{"compound": "double perovskite cesium silver indium bromide", "method": "PET-MAD-S 1.6 (machine-learned potential)", "remark": "without LO-TO splitting", "top zone-centre optical mode [1/cm]": 170}
{"compound": "Sn2SSe3", "system": "sheet", "method": "DFT-PBE", "remark": "doubtful", "electron affinity (EA) [eV]": 5.1}
{"compound": "In2Al2As2SbP", "space_group": "Pm", "system": "+2% biaxial strain in the (100) plane", "method": "PW91", "calculated energy gap [eV]": 0.3}
{"compound": "rutile NbO2", "space_group": "P42/mnm", "system": "at 6 GPa", "method": "revTPSS", "remark": "doubtful: the pseudopotential, basis or grid may have caused an error", "average volume per atom [Å3/atom]": 12, "observed": "NbO2 (I41/a) at ambient pressure: volume = 11.68 Å³/atom (diffraction)"}
{"compound": "SnZnO2", "space_group": "Cm", "method": "rev-vdW-DF2", "calculated density [g/cm³]": 6.129, "avg. NN distance rNN [Å]": 1.995, "lattice parameter along the a axis [Å]": 5.154, "length of lattice vector b [Å]": 4.674, "lattice constant c [Å]": 9.726, "lattice angle β of the conventional cell [°]": 91.73}
{"compound": "GaAl2PAs2", "space_group": "I-4m2, No. 119", "system": "under biaxial strain of +1% in the (001) plane", "method": "PBE+D3(BJ)", "remark": "without LO-TO splitting", "top zone-centre optical mode [1/cm]": 412}
{"compound": "Ga5AlAs6", "space_group": "Pm, No. 6", "method": "HSE06@PBE", "calculated energy gap [eV]": 1.4}
{"compound": "SrAl2HfO6", "space_group": "P4/mmm, No. 123", "method": "DFT (LDA)", "remark": "doubtful: it includes the strain energy of another functional's geometry", "E_form [eV per atom]": -3.5}
{"compound": "rutile germanium dioxide", "method": "DFT-PBEsol", "average volume per atom [Å3/atom]": 9, "observed": "volume = 9.26 Å³/atom (diffraction)"}
{"compound": "Cu4O3", "space_group": "I41/amd, No. 141", "method": "DFT (LDA)", "average volume per atom [Å3/atom]": 11, "observed": "volume = 12.09 Å³/atom (diffraction)"}
{"compound": "wurtzite indium phosphide", "space_group": "P63mc, No. 186", "method": "Vashishta (force field)", "average volume per atom [Å3/atom]": 26, "observed": "InP (F-43m): volume = 25.03 Å³/atom (diffraction)"}
{"compound": "YAgOS", "space_group": "I-4m2, No. 119", "method": "SevenNet-0 (machine-learned potential)", "average volume per atom [Å3/atom]": 18}